AuBiSe2 (P3m1, #156) was studied in GGA-PBEsol, where its D(E) averaged from about 0.2 eV below to about 0.2 eV above E_F equals 0.253 states/eV per atom and its ⟨v_F⟩ equals 4.279 10⁵ m/s.

Within PET-OMat-S (machine-learned potential), Cd4ZnS2Te3 (R3m, #160) is found to have a V/N of 30.7 A^3/atom.

Within GGA-PBEsol, LuTaO4 (P-4m2, #115) (P = 6 GPa) (remark: doubtful) is found to have a V/N of 10.5 A^3/atom. As measured, LuTaO4 (P2/c) at ambient pressure has a volume of 11.92 Å³/atom (diffraction).

Within GGA-PBEsol, a 2D sheet of PbMnCl2I2 (in-plane ε_xx = ε_yy = +4.8%) is found to have a net magnetization of 0.83 μ_B/atom.

Within GGA-PBEsol, Sn2Si5Ge7 (Imm2) (Imm2 order with 29% unlike pairs) is found to have a Debye temperature from elastic wave velocities of 369.1 K.

Within GGA-PBEsol, Pb2HfTiO6 (Fm-3m) is found to have a cell parameter a of 8.022 Å, a crystallographic density D_x of 9.479 g/cc, a nearest-neighbor distance averaged over all atoms of 2.141 Å, a shortest center-to-vertex distance in the Pb coordination polyhedron of 2.837 Å and a longest Pb bond length in the first coordination shell of 2.837 Å.

Within vdW-DF-C09, Sb6SeTe8 (Cm, #8) (shear strain of +1.2% between the [010] and [001] directions) (remark: doubtful: the gap is so narrow that the bands may be crossed or inverted) is found to have a computed lowest direct bandgap of 0.107 eV.

Within revTPSS, a 2D sheet of Sc4Se3Te3 is found to have an electron affinity (EA) of 4.93 eV.

rock-salt MgO was studied in WC, where its CBM effective mass equals 0.34 m₀.

In5GaSbAs5 (Cm) was studied in GGA-PBEsol, where its average nearest-neighbor distance at the 4-coordinate Sb site equals 2.733 Å.

Within HSE06@PBE, SnGeSi2O8 (P1, #1) ((001) in-plane biaxial strain of +3%) is found to have a computed energy band gap of 4.89 eV.

Within WC, hcp Ru (P63/mmc) (-3.6% biaxial strain in the (11-20) plane, other dimensions held) is found to have a computed energy band gap of 0.00 eV. When unstrained Ru (hexagonal, P63/mmc) is measured, the band gap is 0 eV (a metal, no gap).